Simulation summary

According to MACE-MPA-0+D3(BJ) (machine-learned potential), zinc metatitanate (space group C2/m) has a shear modulus (Hill average) of 69.80 GPa, a Young's modulus (Hill average) of 176.2 GPa and a highest zone-centre vibration of the computed cell of 747.1 cm⁻¹. According to rigid-ion Morse (force field), Li4ZrTiSi2O10 (space group P4mm) (remark: doubtful: it relaxed to a cell whose proportions differ from the given one's by over 8%) has a shear modulus (Hill average) of 93.31 GPa, a Young's modulus (Hill average) of 236.6 GPa, a highest zone-centre vibration of the computed cell of 1013 cm⁻¹, an energy of mixing from Li2TiSiO5 and Li2ZrSiO5 in the P4/nmm structure of 10.59 meV/atom, a Poisson's ratio (Hill average) of 0.268 and a longitudinal speed of sound in a polycrystal of 9.281 km/s. At the PET-OMat-S (machine-learned potential) level, ordered Si0.5Sn0.25Ge0.25 (space group P-4m2) shows a shear modulus (Hill average) of 40.47 GPa, a Young's modulus (Hill average) of 99.65 GPa, an energy of mixing from SiSn and SiGe in the F-43m structure of 32.24 meV/atom, a Poisson's ratio (Hill average) of 0.231, a longitudinal speed of sound in a polycrystal of 5.293 km/s and a transverse speed of sound in a polycrystal of 3.129 km/s. Experimentally, GeO2 (P3121) has a C11 of 68.1 GPa (single crystal, Brillouin scattering), a C12 of 25.1 GPa (single crystal, Brillouin scattering), a C13 of 32 GPa (single crystal, Brillouin scattering) and a C33 of 118.8 GPa (single crystal, Brillouin scattering). Experimentally, GeO2 (amorphous, vitreous) has a shear modulus of 18.1 GPa (298 K) and a Young's modulus of 43.3 GPa (298 K). At the rigid-ion Morse (force field) level, alpha-quartz germanium dioxide shows a shear modulus (Hill average) of 21.45 GPa, a Young's modulus (Hill average) of 36.67 GPa, an elastic constant C11 of 49.29 GPa, an elastic constant C12 of -11.46 GPa, an elastic constant C13 of -6.59 GPa and an elastic constant C33 of 36.43 GPa. At the DFT-PBEsol level, ordered Al0.25Ga0.75Sb (space group P-43m) shows a shear modulus (Hill average) of 30.60 GPa, a Young's modulus (Hill average) of 76.94 GPa, an energy of mixing from GaSb and AlSb in the F-43m structure of 3.161 meV/atom, a Poisson's ratio (Hill average) of 0.257, a Vickers hardness (empirical estimate) of 4.621 GPa and a longitudinal speed of sound in a polycrystal of 4.233 km/s. At the MACE-MPA-0 (machine-learned potential) level, Cd2Hg3SeTe4 (space group Imm2) shows a shear modulus (Hill average) of 13.18 GPa, a Young's modulus (Hill average) of 35.18 GPa, a Poisson's ratio (Hill average) of 0.335, a longitudinal speed of sound in a polycrystal of 2.840 km/s, a transverse speed of sound in a polycrystal of 1.416 km/s and an elastic Debye temperature of 143.5 K. At the SevenNet-0+D3(BJ) (machine-learned potential) level, Cd2ZnHgTe4 (space group Cm) shows a shear modulus (Hill average) of 8.74 GPa, a Young's modulus (Hill average) of 24.49 GPa, a highest zone-centre vibration of the computed cell of 166.2 cm⁻¹, an energy of mixing from CdHgTe2 and CdZnTe2 in the Cm structure of 3.343 meV/atom, a Poisson's ratio (Hill average) of 0.401 and a longitudinal speed of sound in a polycrystal of 2.900 km/s. At the DFT-PBEsol level, ordered Al0.5In0.5P (space group P-4m2) shows a shear modulus (Hill average) of 38.17 GPa, a Young's modulus (Hill average) of 98.24 GPa, an energy of mixing from InP and AlP in the F-43m structure of 10.88 meV/atom, a Poisson's ratio (Hill average) of 0.287, a longitudinal speed of sound in a polycrystal of 5.860 km/s and a transverse speed of sound in a polycrystal of 3.204 km/s. At the MACE-MPA-0 (machine-learned potential) level, Sr3Ti2RuO9 (space group P-3m1) shows a shear modulus (Hill average) of 81.43 GPa, a Young's modulus (Hill average) of 209.9 GPa, an elastic constant C11 of 274.2 GPa, an elastic constant C12 of 111.2 GPa, an elastic constant C13 of 112.6 GPa and an elastic constant C33 of 271.0 GPa. According to SevenNet-0 (machine-learned potential), ZrTiInN (space group P-6m2) has a shear modulus (Hill average) of 43.42 GPa, a Young's modulus (Hill average) of 118.2 GPa, an elastic constant C11 of 198.7 GPa, an elastic constant C12 of 113.0 GPa, an elastic constant C13 of 112.7 GPa and an elastic constant C33 of 197.5 GPa. At the rigid-ion Morse (force field) level, MgZn3Ge4O12 (space group C2) shows a shear modulus (Hill average) of 27.75 GPa, a Young's modulus (Hill average) of 68.43 GPa, a highest zone-centre vibration of the computed cell of 1014 cm⁻¹, an energy of mixing from MgGeO3 and ZnGeO3 in the C2/c structure of -1.361 meV/atom, a Poisson's ratio (Hill average) of 0.233 and a longitudinal speed of sound in a polycrystal of 4.200 km/s. At the PET-OMat-S (machine-learned potential) level, K2Na4MnCl8 (space group I4/mmm) shows a shear modulus (Hill average) of 11.65 GPa, a Young's modulus (Hill average) of 28.99 GPa, a highest zone-centre vibration of the computed cell of 220.6 cm⁻¹, an energy of mixing from Na6MnCl8 and K6MnCl8 in the Fm-3m structure of 34.85 meV/atom, a Poisson's ratio (Hill average) of 0.244 and a longitudinal speed of sound in a polycrystal of 4.115 km/s. According to PBEsol+U, Ba2ZnTeO6 (space group Fm-3m) has a shear modulus (Hill average) of 58.52 GPa, a Young's modulus (Hill average) of 152.8 GPa, an elastic constant C11 of 165.5 GPa, an elastic constant C12 of 113.7 GPa, an elastic constant C44 of 100.0 GPa and a Poisson's ratio (Hill average) of 0.305. At the MACE-MPA-0 (machine-learned potential) level, Zr3MoN4 (space group P-6m2) shows a shear modulus (Hill average) of 121.9 GPa, a Young's modulus (Hill average) of 309.6 GPa, an elastic constant C11 of 414.3 GPa, an elastic constant C12 of 145.6 GPa, an elastic constant C13 of 137.0 GPa and an elastic constant C33 of 357.0 GPa. At the MACE-MPA-0 (machine-learned potential) level, VFe2Co (space group P4/mmm) shows a shear modulus (Hill average) of 75.28 GPa, a Young's modulus (Hill average) of 199.5 GPa, an elastic constant C11 of 239.9 GPa, an elastic constant C12 of 162.1 GPa, an elastic constant C13 of 156.9 GPa and an elastic constant C33 of 281.3 GPa. At the MACE-MPA-0 (machine-learned potential) level, TiInO3 (space group R3c) shows a shear modulus (Hill average) of 50.51 GPa, a Young's modulus (Hill average) of 136.8 GPa and a highest zone-centre vibration of the computed cell of 578.5 cm⁻¹. At the EAM (force field) level, Au6Cu (space group R-3m) shows a shear modulus (Hill average) of 25.61 GPa, a Young's modulus (Hill average) of 73.31 GPa, an elastic constant C11 of 210.4 GPa, an elastic constant C12 of 157.7 GPa, an elastic constant C13 of 148.3 GPa and an elastic constant C33 of 285.2 GPa. At the MACE-MPA-0 (machine-learned potential) level, W2Co2BP (space group Pmn21) shows a shear modulus (Hill average) of 139.4 GPa, a Young's modulus (Hill average) of 366.8 GPa, a Poisson's ratio (Hill average) of 0.315, a longitudinal speed of sound in a polycrystal of 6.257 km/s, a transverse speed of sound in a polycrystal of 3.250 km/s and an elastic Debye temperature of 486.1 K. At the PET-OMat-S (machine-learned potential) level, CoAgSiGe (space group Pmc21) shows a shear modulus (Hill average) of 31.27 GPa, a Young's modulus (Hill average) of 85.13 GPa and a highest zone-centre vibration of the computed cell of 344.7 cm⁻¹. According to SevenNet-l3i5 (machine-learned potential), WMoGeSi3 (space group Amm2) has a shear modulus (Hill average) of 92.68 GPa and a Young's modulus (Hill average) of 243.0 GPa. At the SevenNet-0 (machine-learned potential) level, Mg2Cd2CaZnO6 (space group Cm) shows a shear modulus (Hill average) of 27.21 GPa, a Young's modulus (Hill average) of 74.61 GPa, a highest zone-centre vibration of the computed cell of 547.5 cm⁻¹, a Poisson's ratio (Hill average) of 0.371, a longitudinal speed of sound in a polycrystal of 5.440 km/s and a transverse speed of sound in a polycrystal of 2.466 km/s. At the PET-OMat-S (machine-learned potential) level, Pd4Ni2Ge3 (space group Amm2) shows a shear modulus (Hill average) of 43.83 GPa, a Young's modulus (Hill average) of 120.3 GPa and a Poisson's ratio (Hill average) of 0.373. Experimentally, GaAs (F-43m) has a shear modulus of 46.6 GPa, a Young's modulus of 117 GPa, a C11 of 121.1 GPa, a C12 of 53.84 GPa (single crystal, 298 K), a C44 of 59.9 GPa (zincblende, 300 K) and a Poisson's ratio of 0.23. According to DFT-PBE, gallium arsenide has a shear modulus (Hill average) of 40.03 GPa, a Young's modulus (Hill average) of 98.18 GPa, an elastic constant C11 of 97.35 GPa, an elastic constant C12 of 40.99 GPa, an elastic constant C44 of 50.65 GPa and a Poisson's ratio (Hill average) of 0.226. At the EAM (force field) level, Pt2Co3Ni3 (space group C2/m) shows a shear modulus (Hill average) of 62.82 GPa, a Young's modulus (Hill average) of 170.4 GPa, a highest zone-centre vibration of the computed cell of 287.1 cm⁻¹, an energy of mixing from PtNi3 and PtCo3 in the Cmmm structure of 0.855 meV/atom, a Poisson's ratio (Hill average) of 0.357 and a longitudinal speed of sound in a polycrystal of 4.621 km/s. At the SevenNet-0+D3(BJ) (machine-learned potential) level, SbI3Cl3F5 (space group P1) shows a shear modulus (Hill average) of 2.92 GPa, a Young's modulus (Hill average) of 8.00 GPa, a highest zone-centre vibration of the computed cell of 536.6 cm⁻¹ and a Poisson's ratio (Hill average) of 0.370. At the PET-MAD-S 1.6 (machine-learned potential) level, L12 PtAu3 (space group Pm-3m) shows a shear modulus (Hill average) of 32.47 GPa, a Young's modulus (Hill average) of 90.29 GPa, an energy of mixing from Au and Pt in the Fm-3m structure of 24.44 meV/atom, a Poisson's ratio (Hill average) of 0.391, a longitudinal speed of sound in a polycrystal of 3.082 km/s and a transverse speed of sound in a polycrystal of 1.306 km/s. According to PET-OMat-S (machine-learned potential), AuInTe2 (space group R3m) has a shear modulus (Hill average) of 10.72 GPa, a Young's modulus (Hill average) of 28.69 GPa, an elastic constant C11 of 68.60 GPa, an elastic constant C12 of 42.72 GPa, an elastic constant C13 of 10.61 GPa and an elastic constant C33 of 33.55 GPa. At the SevenNet-l3i5 (machine-learned potential) level, ordered Mg0.8Zn0.2O (space group Immm) shows a shear modulus (Hill average) of 90.37 GPa, a Young's modulus (Hill average) of 225.2 GPa, a Poisson's ratio (Hill average) of 0.246, a longitudinal speed of sound in a polycrystal of 8.062 km/s, a transverse speed of sound in a polycrystal of 4.678 km/s and an elastic Debye temperature of 723.3 K. At the MACE-MPA-0 (machine-learned potential) level, Li2N2S3O3 (space group C2) shows a shear modulus (Hill average) of 11.42 GPa, a Young's modulus (Hill average) of 29.30 GPa, a highest zone-centre vibration of the computed cell of 1253 cm⁻¹, a Poisson's ratio (Hill average) of 0.282, a longitudinal speed of sound in a polycrystal of 4.150 km/s and a transverse speed of sound in a polycrystal of 2.285 km/s. At the DFT (LDA) level, GeSb2Se2Te2 (space group R3m) shows a shear modulus (Hill average) of 30.35 GPa, a Young's modulus (Hill average) of 74.74 GPa, an elastic constant C11 of 95.82 GPa, an elastic constant C12 of 27.15 GPa and an elastic constant C13 of 30.12 GPa. According to PBE+D3(BJ), Mo2Se3Te (space group Pmm2) has a shear modulus (Hill average) of 39.94 GPa and a Young's modulus (Hill average) of 95.72 GPa. Experiment gives SiC (F-43m) a shear modulus of 168.3 GPa (β, cubic), a Young's modulus of 450 GPa (polycrystal, CVD, average of commercial grades), a C11 of 390 GPa (cubic), a C12 of 142 GPa (zinc blende (3C, beta), quoted earlier experiment), a C44 of 252 GPa (β (zincblende)) and a Poisson's ratio of 0.16 (β, cubic, polycrystal, chemical vapor deposited). According to DFT-PBE, 3C-SiC (space group F-43m) has a shear modulus (Hill average) of 185.0 GPa, a Young's modulus (Hill average) of 430.6 GPa, an elastic constant C11 of 383.1 GPa, an elastic constant C12 of 128.8 GPa, an elastic constant C44 of 237.8 GPa and a Poisson's ratio (Hill average) of 0.164.